crystal  space group  case  lab value  theory  remark  result
InGa<sub>2</sub>Sb<sub>3</sub>  #156  -  -  LDA  doubtful: it includes the strain energy of another functional's geometry  formation energy from the elements -0.07 eV/atom
ordered In<sub>0.75</sub>Ga<sub>0.25</sub>Te  -  2D sheet  -  LDA  doubtful  ionisation energy 5.60 eV
TaNbCN  Cm  -  -  MACE-MPA-0 (machine-learned potential)  -  bulk elastic modulus 323 GPa
CrTa2CN2  Imm2  -  -  MACE-MPA-0 (machine-learned potential)  -  lowest Γ-point phonon frequency excluding acoustic modes (imaginary reported as negative) 55.87 cm^-1
HfTi<sub>2</sub>CN<sub>2</sub>  #164  -  -  WC  -  density of electronic states g(E) within roughly 0.2 eV on either side of the Fermi level 0.331 states/eV per atom
GaAl2P3  C222  -3% biaxial strain in the (010) plane  -  PBEsol  -  distance from Al to its farthest first-shell neighbor 2.345 angstrom; (010) out-of-plane strain 2.901 %
Ta4CN  P-3  -  -  PET-MAD-S 1.6 (machine-learned potential)  without LO-TO splitting  top zone-centre optical mode 678 cm^-1
ordered Sn<sub>1.5</sub>Ge<sub>0.5</sub>SiN<sub>4</sub>  #6  +3% (001) biaxial strain  -  HSE06@PBE  -  calculated lowest direct bandgap 2.666 eV
CoNi<sub>4</sub>Si<sub>10</sub>  #71  -  -  PET-OMat-S (machine-learned potential)  without LO-TO splitting  top zone-centre optical mode 393 cm^-1
NiFe  C2/m  -  Fe0.5Ni0.5 (alloy, Fm-3m): saturation moment per atom 1.65 μB (magnetisation)  r2SCAN  -  net spin moment 1.72 μ_B/atom
B2 TiRh  Pm-3m  -  TiRh (P4/mmm): volume 14.60 Å³/atom (diffraction)  r²SCAN+rVV10  -  volume per atom 14.7 Å³ per atom
GaSe  -  2D sheet, biaxial in-plane strain ε = +4%  -  PBEsol  without LO-TO splitting  top zone-centre optical mode 296 cm^-1
hexagonal-diamond Ge  #194  -  highest zone-centre phonon 299 cm⁻¹ (4-layer polytype, powder, Raman)  PBE  without LO-TO splitting  top zone-centre optical mode 279 cm^-1
ordered Sn<sub>0.125</sub>Si<sub>0.875</sub>  #38  -2% (001) biaxial strain  -  r2SCAN  -  lowest Γ-point phonon frequency excluding acoustic modes (imaginary reported as negative) 59.21 cm^-1
Ba3CaP2O  P4/mmm  -  -  r2SCAN  -  density of electronic states g(E) within roughly 0.2 eV on either side of the Fermi level 0.135 states/eV per atom
ordered CsBa<sub>1.5</sub>Sr<sub>1.5</sub>  #160  -  -  PBE+SOC  -  density of electronic states g(E) within roughly 0.2 eV on either side of the Fermi level 1.672 states/eV per atom
Hf3ZrSe8  P2/m  -  -  PBE+D3(BJ)  -  volume per atom 24.3 Å³ per atom
ZnTaO<sub>3</sub>  #221  -  -  SevenNet-0 (machine-learned potential)  -  volume per atom 12.8 Å³ per atom
MgZn<sub>5</sub>P  #123  -  -  PET-OMat-S (machine-learned potential)  without LO-TO splitting  top zone-centre optical mode 248 cm^-1
cotunnite-type MgH<sub>2</sub>  -  -  MgH2 (rutile, P42/mnm): formation enthalpy -75.3 kJ/mol  PET-OMAD-S (machine-learned potential)  -  formation energy from the elements -0.15 eV/atom
Na3As-type Na<sub>3</sub>P  -  using the Na<sub>3</sub>As cell parameters  -  PBEsol  without LO-TO splitting  top zone-centre optical mode 210 cm^-1
zinc-blende GaP  #216  -  Poisson's ratio 0.305 (298 K), Knoop hardness 9.45 GPa (25 g load, varies by ±1550 MPa with indenter orientation), longitudinal speed of sound 6.32 km/s (298 K), transverse speed of sound 3.75 km/s, Debye temperature 450 K (zincblende)  PBE  -  Voigt-Reuss-Hill Poisson ratio ν<sub>VRH</sub> 0.229; hardness (Vickers, empirical estimate) 7.666 GPa; isotropic aggregate V<sub>P</sub> 6.008 km s⁻¹; polycrystalline transverse sound velocity 3.564 km s⁻¹; Θ<sub>D</sub> (elastic) 426.5 K
Sc2SSeTe  -  sheet  -  PBE+SOC  -  calculated electronic band gap 0.80 eV
tetragonal Ti2TaMoRu4  P4/mmm  -  -  r2SCAN  -  density of electronic states g(E) within roughly 0.2 eV on either side of the Fermi level 1.040 states/eV per atom
Hf<sub>3</sub>Ta<sub>2</sub>  #156  -  -  PBEsol  -  lattice constant a 3.039 angstrom; c 25.10 angstrom; density ρ 14.85 g/cc; nearest-neighbor distance averaged over all atoms 3.029 angstrom
MoTe<sub>2</sub>  #11  +4.5% equibiaxial strain in (001), other strain components zero  -  PBE+D3(BJ)  doubtful  E<sub>strained</sub> − E<sub>unstrained</sub> 51.17 meV per atom
AgAl<sub>3</sub>  #123  -  -  PET-OMAD-S (machine-learned potential)  -  volume per atom 16.1 Å³ per atom
BeGeCTe  #24  -1.5% (010) biaxial strain  -  PET-MAD-S 1.6 (machine-learned potential)  -  volume per atom 16.5 Å³ per atom
SnSi<sub>5</sub>  #156  -  -  LDA  -  elastic tensor component C<sub>44</sub> 48.94 GPa
ordered Ta<sub>0.25</sub>Nb<sub>0.75</sub>O<sub>2</sub>  #47  +1% (010) biaxial strain  -  PBE  -  distance from O to its farthest first-shell neighbor 2.114 angstrom; (010) out-of-plane strain -0.442 %
Cs<sub>2</sub>SiCl<sub>3</sub>I<sub>3</sub>  #160  -  -  PBEsol  -  volume per atom 36.7 Å³ per atom
Hg<sub>6</sub>S<sub>2</sub>Se<sub>3</sub>Te  #156  -1% (0001) biaxial strain  -  r2SCAN  -  E<sub>strained</sub> − E<sub>unstrained</sub> 1.454 meV per atom; mean biaxial stress (tension positive) -0.804 GPa